Calculated properties

compound  symmetry  system  functional  remark  result  expt.
Ir4SiGe3  I4mm  -  DFT-r2SCAN  doubtful: it includes the strain energy of another functional's geometry  formation enthalpy -0.14 eV/atom  -
BaCaF2Cl2  R-3m  lattice parameters set to BaSrF2Cl2 values  DFT-PBE  -  mean nearest-neighbour distance 2.813 Å; average distance from the Ca site to its 6 nearest neighbors 2.611 Å  -
Zn3S2Se  P3m1  +3% (0001) biaxial strain  DFT-PBEsol  -  mean atomic volume 21.0 Å³/atom  -
lithium cobalt boride LiCo6B4  P-6m2  -  rSCAN  -  magnetic moment 0.36 Bohr magnetons per atom  -
titanium nitride  -  ε_[001] = +1%, uniaxial  GFN1-xTB (tight binding)  -  lowest Γ-point phonon frequency excluding acoustic modes (imaginary reported as negative) 258.2 cm⁻¹  -
Ag-Cu-Sn compound Ag3Cu3Sn2  Pmm2  -  DFT (LDA)  -  average DOS within approximately ±0.2 eV of the Fermi level 0.265 states/eV per atom  -
Al-Cu compound AlCu  R-3m  -  DFT-PBEsol  -  a-axis lattice constant 2.748 Å; cell length c 12.22 Å; calculated density 5.643 g/cc; mean nearest-neighbour distance 2.582 Å  AlCu (body-centered orthorhombic): density = 5.13 g/cm³
TaNbP2  P-6m2  -  DFT (LDA)  -  formation enthalpy -1.08 eV/atom  -
tetragonal strontium titanate  I4/mcm  -0.75% (001) biaxial strain  DFT-PBEsol  without LO-TO splitting  highest-frequency Γ mode without LO–TO splitting 826 cm⁻¹  unstrained SrTiO3 (cubic perovskite, Pm-3m): highest zone-centre phonon = 546 cm⁻¹ (earlier experimental reports)
NaCl-type tin selenide  -  +1.5% (001) biaxial strain  rev-vdW-DF2  -  E_strain 5.051 meV per atom; avg. in-plane stress (+ = tension) 1.936 GPa  -
barium gold scandium chloride Ba2AuScCl8  P4mm  -  PBE+D3(BJ)  -  formation enthalpy -1.88 eV/atom  -
PtPdSe2S2  P2_1/c  +0.8% (001) biaxial strain  DFT (LDA)  -  hole effective mass mh* harmonically averaged over directions 0.678 m₀  -
lead strontium hafnium oxide PbSrHf2O6  Pmm2  -  MACE-MPA-0 (machine-learned potential)  -  bulk modulus K 149 GPa  -
lanthanum lutetium oxide  P3m1  -  SevenNet-0+D3(BJ) (machine-learned potential)  -  formation enthalpy -3.60 eV/atom  -
Au-Ag-In-Bi compound AuAg7InBi  Pm  -  MACE-MPA-0 (machine-learned potential)  -  G_VRH 12.77 GPa; aggregate Young's modulus Y (VRH) 35.53 GPa; Poisson's ratio νH in the Hill approximation 0.392; longitudinal wave velocity of the polycrystalline aggregate 2.648 km/s; transverse acoustic velocity vT in polycrystalline form 1.118 km/s; Debye characteristic temperature from elastic data 137.0 K  -
cubic cesium lead fluoride  -  -  CHGNet 0.3.0+D3(BJ) (machine-learned potential)  without LO-TO splitting  highest-frequency Γ mode without LO–TO splitting 211 cm⁻¹  -
Ca2LaCP  P4mm  +0.75% (001) biaxial strain  DFT-r2SCAN  -  strain perpendicular to the (001) plane -0.825 %  -
indium gallium aluminum nitride In4GaAlN6  Cm  ε_[001] = +1%, uniaxial  DFT-PBEsol  -  theoretical Eg (direct) 0.360 eV  -
NaLiTaNbO6  R3  -  DFT-PBE  -  a-axis lattice constant 5.389 Å; cell length c 13.94 Å; calculated density 5.682 g/cc; mean nearest-neighbour distance 1.983 Å; shortest Li–X distance (X in the first shell) 2.236 Å; maximum first-shell bond length around lithium 2.241 Å  -
GeSi3  R3m  -  PET-OMat-S (machine-learned potential)  -  mean atomic volume 21.1 Å³/atom  -
barium gallium hydride BaGa2H2  P-3m1  -  DFT-r2SCAN  -  mean atomic volume 17.5 Å³/atom  volume = 17.40 Å³/atom (diffraction)
strontium tantalum tin oxide Sr2TaSnO6  P4/mmm  -  PW91  doubtful  average DOS within approximately ±0.2 eV of the Fermi level 0.117 states/eV per atom  -
In4SbAs3  P-43m  -  GFN1-xTB (tight binding)  -  mean atomic volume 29.7 Å³/atom  -
Fe2Co4GePb  P4/mmm  -  DFT-PBEsol  -  formation enthalpy 0.08 eV/atom  -